Calculated properties

The (110) surface of tetragonal CoNiCu3Al5 [#99] (6.2 Å thick) was studied in DFT (PBEsol), where its largest spin moment on one atom equals 0.000 μB. Within MGGAC, I-site Se in tetragonal Sr2H2BrI [#99] (1 out of 8) (remark: doubtful: differences from other cells or methods may come from unequal k-meshes, smearings or other settings) is found to have a largest spin moment on one atom of 0.465 μB. monoclinic Rb4IrO4 [#12] was studied in DFT-LDA, where its largest spin moment on one atom equals 1.524 μB. Within r2SCAN+rVV10, the (110) surface of Co2P2O7 [C2/m] (15.0 Å film) is found to have a largest spin moment on one atom of 2.687 μB. Within r2SCAN meta-GGA, monoclinic gadolinium niobate [#15] is found to have a largest spin moment on one atom of 6.934 μB. Within HSE06 hybrid DFT, the (10-10) surface of rhombohedral CoPtF6 [#148] (4.3 Å thick) is found to have a largest spin moment on one atom of 3.232 μB. Within DSH, Ta-site Zr in cubic TlTaF6 [#225] (1 out of 4) is found to have a largest spin moment on one atom of 0.436 μB. A neutral F-site vacancy in monoclinic Cs2HfF4Cl2 [#12] (36-site supercell) was studied in r2SCAN+D3(BJ)-ATM (remark: doubtful: differences from other cells or methods may come from unequal k-meshes, smearings or other settings), where its largest spin moment on one atom equals 0.207 μB. Within HSEsol, the (10-10) surface of Ti2Cu3Si [P63/mmc] (4.2 Å film) (remark: doubtful: the result may have an error that comes from the set-up or the analysis) is found to have a largest spin moment on one atom of 1.373 μB. VSe2 [P63/mmc] was studied in HSE06+D3(BJ), where its largest spin moment on one atom equals 1.496 μB. Within r2SCAN meta-GGA, the (001) surface of LaCrS3 [Pnma] (13.0 Å film) is found to have a largest spin moment on one atom of 2.937 μB. Within HSE06 hybrid DFT, a sheet of CoC4N2H4Cl2 is found to have a largest spin moment on one atom of 2.693 μB. A (11-20) film of RbCrVCl6 (about 9 Å thick) was studied in HSE06 hybrid DFT, where its largest spin moment on one atom equals 3.244 μB. Within r2SCAN+D3(BJ), Ca-site Bi in monoclinic calcium pyroniobate [#12] (1 out of 6) (remark: doubtful: the result may have an error that comes from the set-up or the analysis) is found to have a largest spin moment on one atom of 0.182 μB. Within r2SCAN meta-GGA, a (001) film of dicerium trisulfide (roughly 8 angstroms thick) is found to have a largest spin moment on one atom of 0.970 μB. Cu-site Cr in delafossite LaCuO2 (1 out of 8) was studied in PBEsol0 (remark: doubtful: differences from other cells or methods may come from unequal k-meshes, smearings or other settings), where its largest spin moment on one atom equals 3.415 μB. Within DD-PBE0, Cl substituting for O (6-fold site) in Ba2Lu2O5 [P4/mmm] (1 in 20) is found to have a largest spin moment on one atom of 0.040 μB. The (100) surface of tetragonal Sr2MnO3F [#129] (3.8 Å thick) was studied in optB88-vdW (remark: not the ground state), where its largest spin moment on one atom equals 3.497 μB. Within DFT (PBEsol), the (100) surface of UCu2Si2 [I4/mmm] (3.9 Å film) (remark: doubtful: the result may have an error that comes from the set-up or the analysis) is found to have a largest spin moment on one atom of 2.242 μB. Within DFT-LDA, the (100) surface of NiAg2Cu4 [I4mm] (4.1 Å film) is found to have a largest spin moment on one atom of 0.567 μB. Within r2SCAN meta-GGA, hexagonal HCoOCl [#186] is found to have a largest spin moment on one atom of 2.636 μB. monoclinic RbFeS2 [#12] was studied in DFT (PBEsol), where its largest spin moment on one atom equals 2.437 μB. Experiment gives RbFeS2 (C2/c) an ordered moment of 1.83 μB (for Fe, moment slightly tilted from chain axis). Within DFT (PBEsol), the (110) surface of cubic Cs2MnCl6 [#225] (3.6 Å thick) is found to have a largest spin moment on one atom of 2.782 μB. tetragonal Ca2CuFeO3Se [#129] was studied in HSE03, where its largest spin moment on one atom equals 4.030 μB. In experiments on Ca2CuFeO3Se (P-42m), the ordered moment is 4.02 μB (for Fe, 8 K, neutron powder diffraction). Within r2SCAN meta-GGA, the (001) surface of monoclinic Sr2CuP2O8 [#12] (18.8 Å thick) (remark: not the ground state) is found to have a largest spin moment on one atom of 0.700 μB. Within MS-PBEl, monoclinic RbH4VO2F4 [#15] is found to have a largest spin moment on one atom of 1.882 μB. Within PBEsol+SOC, a neutral Ga-site vacancy (site 3 of 3) in monoclinic Ga3Al3P4As2 [#8] (36-site supercell) is found to have a largest spin moment on one atom of 0.191 μB and a largest orbital moment on one atom, in size of 0.001 μB. The (001) surface of tetragonal nickel tantalate [#136] (9.0 Å thick) was studied in DFT (PBEsol), where its largest spin moment on one atom equals 1.511 μB. Within DFT (PBEsol), the (11-20) surface of BaRuPtO6 [P312] (10.5 Å film) is found to have a largest spin moment on one atom of 1.167 μB. Within DFT (PBEsol), a neutral Ti interstitial in ZrTiGe4O12 [C2] (36-atom cell) is found to have a largest spin moment on one atom of 0.562 μB. Within r2SCAN meta-GGA, the (100) surface of tetragonal Nd2Fe2O3Se2 [#139] (3.9 Å thick) is found to have a largest spin moment on one atom of 3.249 μB. monoclinic K6Fe2O5 [#8] was studied in HLE16, where its largest spin moment on one atom equals 3.454 μB.